With PET-MAD-S 1.6 (machine-learned potential), we obtain for HfNbSi [P3m1] a bulk modulus B_0 of 129 GPa.

Calculations on defect chalcopyrite Ga2HgTe4 with PET-OMAD-S (machine-learned potential) yield a bulk modulus B_0 of 29 GPa.

In experiments on Ru (P63/mmc), the bulk modulus is 314 GPa (single crystal, 295 K). Calculations on hexagonal close-packed Ru with DFT (PBEsol) yield a bulk modulus B_0 of 350 GPa.

With DFT-LDA, we obtain for ordered NaI0.5Br0.5 [P4/mmm] a bulk modulus B_0 of 23 GPa.

Experimentally, ZnNaF3 (Pnma) has a bulk modulus of 64.98 GPa (powder, synchrotron X-ray diffraction in a diamond anvil cell). With DFT (PBE), we obtain for cubic ZnNaF3 a bulk modulus B_0 of 74 GPa.

With DFT (PBEsol), we obtain for SnNaSi [P4/nmm] a bulk modulus B_0 of 32 GPa.

Measurements on LiF (Fm-3m) find a bulk modulus of 67.1 GPa. Calculations on rock-salt LiF with PET-OMAD-S (machine-learned potential) yield a bulk modulus B_0 of 86 GPa.

With DFT (PBEsol), we obtain for GaInZnSe4 [I-4] a bulk modulus B_0 of 39 GPa.

As measured, Re (P63/mmc) has a bulk modulus of 372 GPa (hcp). With DFT (PBEsol), we obtain for hexagonal close-packed Re a bulk modulus B_0 of 401 GPa.

With PET-MAD-S 1.6 (machine-learned potential), we obtain for ordered Sr0.75Ca0.25S [Pm-3m] a bulk modulus B_0 of 55 GPa.

Calculations on AgIr3 [P4/mmm] with DFT (PBEsol) yield a bulk modulus B_0 of 277 GPa.

Calculations on Ga2Pd2La [I4/mmm] with DFT (PBEsol) yield a bulk modulus B_0 of 104 GPa.

Calculations on PdCa2O3 [Immm] with DFT (PBEsol) yield a bulk modulus B_0 of 124 GPa.

Calculations on Sr3NBi [Pm-3m] with PET-OMAD-S (machine-learned potential) yield a bulk modulus B_0 of 49 GPa.

With DFT (PBEsol), we obtain for PbMg3Se4 [Pm-3m] a bulk modulus B_0 of 60 GPa.

With DFT (PBEsol), we obtain for RhAl2Cu3O6 [C2/m] a bulk modulus B_0 of 182 GPa.